First-principles data

Experimentally, GaTe (P63/mmc) has a smallest direct gap of 1.45 eV (film, optical transmission). HSE06 gives hexagonal GaTe [P63/mmc] a calculated min. direct gap of 1.50 eV. r2SCAN+rVV10 predicts that LiCdSb [P6_3mc, no. 186] has a calculated min. direct gap of 0.54 eV. r²SCAN predicts that Cs9Mo6Re5O40 [P1] has a calculated min. direct gap of 3.81 eV. HSE06 gives YTi2O5F [P21/m] a calculated min. direct gap of 5.00 eV. r²SCAN predicts that GaSeCl [P3m1, no. 156] has a calculated min. direct gap of 2.73 eV. HSE06 gives Na4SrSb2 [R-3m, no. 166] a calculated min. direct gap of 1.35 eV. HSE06 gives Zn2ScNbO6 [R3, no. 146] a calculated min. direct gap of 5.10 eV. BEEF-vdW gives Mg2CdMoO6 [R3, no. 146] a calculated min. direct gap of 2.31 eV. HSE06 gives KLaGeSe4 [P2_1, no. 4] a calculated min. direct gap of 2.59 eV. HSE06 predicts that SbAsTe3 [P-3m1, no. 164] has a calculated min. direct gap of 0.59 eV. HSE06 gives Li2CuBN2 [P4_2/mnm, no. 136] a calculated min. direct gap of 3.75 eV, a ρ of 3.31 g/cm^3 and a formation energy ΔEcp relative to the most competing phases of 130 meV/atom. r²SCAN predicts that Nd2VO4(PO4) [Pc] (remark: 4f levels left out) has a calculated min. direct gap of 3.88 eV. HSE06 gives LiAsSeS [Cc, no. 9] a calculated min. direct gap of 1.16 eV. HSE06 gives gamma-aluminium oxide hydroxide [Cmc2_1, no. 36] a calculated min. direct gap of 7.35 eV. HSE06 predicts that B2SeS [R3m, no. 160] has a calculated min. direct gap of 4.08 eV. HSE06 predicts that Tl5S2I [I4/mcm, no. 140] has a calculated min. direct gap of 1.13 eV.